Computed values

Sr2Pd4PSb3 (P-4m2), Cd substituting for Sb (4-fold site), 1 in 12
functional: HSE06
remark: doubtful: it includes the strain energy of another functional's geometry
substitution energy E_sub: 0.70 eV

hafnium titanium vanadium selenide (HfTiVSe6), neutral Se-site vacancy (next to 2 Ti and 1 V) in a sheet, 27 atoms per supercell
functional: r²SCAN
spin polarisation in the vicinity of the Fermi level: 79.05 %
M_tot per cell: 5 μB
largest local magnetic moment (spin contribution): 1.670 μB

orthorhombic ZrGeSeTe3 (Cmc21), 2D form, 2 layers thick
functional: r2SCAN+D3(BJ)
electron affinity (EA): 3.99 eV

hexagonal intermetallic HfZr6In (P-6m2), neutral In interstitial, 24-atom cell, chemical potentials of the pure elements
functional: r²SCAN
defect formation enthalpy ΔHf: 2.22 eV

trigonal Na2BeGeAs2 (P3m1), neutral Ge-on-As antisite defect (next to 3 Ge), 54-atom cell, chemical potentials of the pure elements
functional: PET-OMat-S (machine-learned potential)
defect formation enthalpy ΔHf: 0.91 eV

WAs2 (C2/m), Ta substituting for W, 8.33% Ta
functional: r2SCAN+rVV10
density of states within about 0.4 eV of the Fermi energy: 0.388 states/eV per atom

orthorhombic Hf2ZrIrAu2Al3 (Amm2), neutral Zr-site vacancy, 36-atom cell, chemical potentials of the pure elements
functional: r²SCAN
defect formation enthalpy ΔHf: 3.71 eV

trigonal intermetallic Zr3Rh2PdAl3 (P31m)
functional: PBEsol+DMFT
highest long-lived on-site d-electron moment in the paramagnetic (PM) phase: 0.040 μB
highest instantaneous on-site magnetic moment of the d electrons: 1.227 μB

BaPdS2 (Cmcm), (110) surface, 17.0 Å film
functional: AM05
ionisation energy: 3.08 eV

orthorhombic La4Ti2Zn2Bi3AsO4 (Fmm2)
functional: HSEsol
density of states within about 0.4 eV of the Fermi energy: 0.384 states/eV per atom

monoclinic Mo2Re2S5Te2Se (Pm)
functional: r2SCAN+rVV10+SOC
density of states within about 0.4 eV of the Fermi energy: 0.382 states/eV per atom

monoclinic intermetallic Ag3Au3In2 (C2)
functional: r²SCAN
ΔEf: -0.13 eV atom⁻¹

triclinic In7GaPAs7 (P1), Te substituting for As (site 5 of 7), site fraction 1/14
functional: r²SCAN
cell length a: 4.329 Å
c-axis length: 14.60 Å
mean distance between the dopant and its 4 nearest neighbours: 2.842 Å
ΔV/V (per-atom volumes): 2.389 %

rhombohedral strontium molybdenum oxide (Sr3MoO6) (R-3), La substituting for Sr, site fraction 1/12
functional: PBEsol
M_tot per cell: 0.999 μB
largest local magnetic moment (spin contribution): 0.175 μB

rhombohedral SnSSe (R3m)
functional: r2SCANh
theoretical max. energy gap near EF: 1.418 eV
theoretical electronic gap between occupied and empty levels: 1.418 eV
measured: SnSSe (alloy, P-3m1): band gap = 1.59 eV (nanostructure, diffuse reflectance)

orthorhombic magnesium rhodium silicide (MgRh2Si) (Cmcm), (001) facet, t_film = 10.5 Å
functional: r²SCAN
theoretical band gap: 0.00 eV

tetragonal intermetallic W8Cr (I4/mmm), (110) facet, t_film = 13.2 Å
functional: TASK
work function φ: 4.57 eV

orthorhombic In4P2AsSb (Pmm2), Ge substituting for P (site 3 of 3), site fraction 1/8
functional: vdW-DF2
remark: doubtful
M_tot per cell: 0.064 μB
largest local magnetic moment (spin contribution): 0.013 μB

monoclinic Ba2Cu2Cr2Te5S (Pm)
functional: PBEsol
ΔEf: -0.70 eV atom⁻¹

tetragonal SrLaAs2O8 (I-4), Pb substituting for As (site 1 of 2), site fraction 1/4
functional: HSE06
remark: doubtful: it includes the strain energy of another functional's geometry
substitution energy E_sub: 5.95 eV

ScSbSe3 (Cm)
functional: rev-vdW-DF2
theoretical band gap: 0.93 eV

trigonal RbGeVCl6 (P312), (11-20) facet, t_film = 9.8 Å
functional: PBEsol
work function φ: 5.10 eV

trigonal MgZn5S5Se (P3m1), Bi substituting for Se, site fraction 1/4
functional: HSE06
theoretical electronic gap between occupied and empty levels: 0.000 eV

hexagonal YIr6Ge3Si (P-6m2)
functional: r²SCAN
density of states within about 0.4 eV of the Fermi energy: 0.335 states/eV per atom